First-principles data

formula & space group & system & theory & remark & result & lab value \\
\hline
Al$_{5}$InP$_{5}$Sb & Cm, monoclinic & - & evGW0@r2SCAN & - & calculated lowest direct band-gap energy E$_{dir}$ 1.723 eV & - \\
N$_{9}$Sb & R-3, rhombohedral & at a pressure of 0.5 GPa & HSE06+D3 & - & calculated lowest direct band-gap energy E$_{dir}$ 3.847 eV; median optical excitation energy 7.092 eV & - \\
CO$_{2}$ & P4$_{2}$/mnm, tetragonal & at a pressure of 8 GPa & DSH & - & calculated lowest direct band-gap energy E$_{dir}$ 12.17 eV & - \\
CH7N7O4 & Pc & +3.6% biaxial strain in the (001) plane, other dimensions held & HSE06+D3(BJ) & - & calculated lowest direct band-gap energy E$_{dir}$ 4.186 eV & - \\
zircon-type O$_{4}$ScV & I4$_{1}$/amd, tetragonal & - & TASK & - & calculated lowest direct band-gap energy E$_{dir}$ 3.522 eV & optical gap = 3.49 eV (77 K, lowest band of the luminescence excitation spectrum) \\
ordered Mg$_{0.375}$Hg$_{0.625}$S & R3m, rhombohedral & at a pressure of 2 GPa & PBEsol & - & calculated lowest direct band-gap energy E$_{dir}$ 0.330 eV & - \\
SnSiN2 & Ima2 & at 10 GPa & HSE06 & - & calculated lowest direct band-gap energy E$_{dir}$ 1.838 eV & - \\
Cu$_{4}$P$_{3}$Se$_{4}$ & P-1, triclinic & - & LAK & - & calculated lowest direct band-gap energy E$_{dir}$ 1.441 eV & - \\
Bi$_{4}$LiNb$_{3}$O$_{14}$ & C2/c, monoclinic & - & WC & - & calculated lowest direct band-gap energy E$_{dir}$ 2.920 eV & band gap = 3.0 eV (UV-visible spectra) \\
Ag$_{2}$BrF$_{3}$Pd & Amm2, orthorhombic & cell parameters taken from K$_{2}$PdF$_{3}$Br & B1WC & - & calculated lowest direct band-gap energy E$_{dir}$ 2.145 eV & - \\
ZrS2 & P63mc & on the lattice of ZrSe2 & rVV10 & - & calculated lowest direct band-gap energy E$_{dir}$ 1.563 eV & - \\
C2H2N6O4 & P21/c & at 1.5 GPa & DD-RSH-CAM & - & calculated lowest direct band-gap energy E$_{dir}$ 7.065 eV & - \\
Cl$_{10}$H$_{6}$Pb$_{4}$Si$_{4}$ & P-1, triclinic & at a pressure of 3 GPa & r2SCAN+D3(BJ) & - & calculated lowest direct band-gap energy E$_{dir}$ 1.939 eV & - \\
C5H5FIN & P21/m & at 1.5 GPa & rVV10 & - & calculated lowest direct band-gap energy E$_{dir}$ 1.831 eV & - \\
BaC$_{2}$ & C2/m, monoclinic & cell parameters taken from CaC$_{2}$ & DD-PBE0 & - & calculated lowest direct band-gap energy E$_{dir}$ 2.521 eV & - \\
C$_{6}$H$_{8}$N$_{2}$O$_{2}$ & P2$_{1}$/c, monoclinic & at a pressure of 4.5 GPa & DD-PBE0 & - & calculated lowest direct band-gap energy E$_{dir}$ 4.095 eV & - \\
P$_{2}$RaZn$_{2}$ & P-3m1, trigonal & - & HSE06 & - & calculated lowest direct band-gap energy E$_{dir}$ 1.377 eV & - \\
SrIn2O4 & Ama2 & -0.75% biaxial strain in the (001) plane & HSEsol & - & calculated lowest direct band-gap energy E$_{dir}$ 2.675 eV & unstrained SrIn2O4 (tunnel structure, Pnma): band gap = 3.6 eV \\
ordered Y$_{3}$Sc$_{0.5}$In$_{0.5}$N$_{4}$ & P2/m, monoclinic & -0.8% strain applied along the [100] axis & evGW0@r2SCAN & - & calculated lowest direct band-gap energy E$_{dir}$ 1.092 eV & - \\
AgCuHgSnTe$_{4}$ & I-4, tetragonal & -3% strain applied along the [100] axis & HSE06 & - & calculated lowest direct band-gap energy E$_{dir}$ 0.208 eV & - \\
CdHg2ZnTe4 & I-4 & -1.6% biaxial strain in the (001) plane & r2SCAN & - & calculated lowest direct band-gap energy E$_{dir}$ 0.397 eV & - \\
As$_{2}$Mg$_{2}$Zn & Ibam, orthorhombic & - & revPBE0 & doubtful & calculated lowest direct band-gap energy E$_{dir}$ 0.994 eV & - \\
C$_{3}$H$_{5}$AuClN & P2$_{1}$/m, monoclinic & at a pressure of 2 GPa & HLE17 & - & calculated lowest direct band-gap energy E$_{dir}$ 4.057 eV & - \\
Cl$_{4}$HgK$_{2}$ & C2/m, monoclinic & - & MS1 & - & calculated lowest direct band-gap energy E$_{dir}$ 3.222 eV & - \\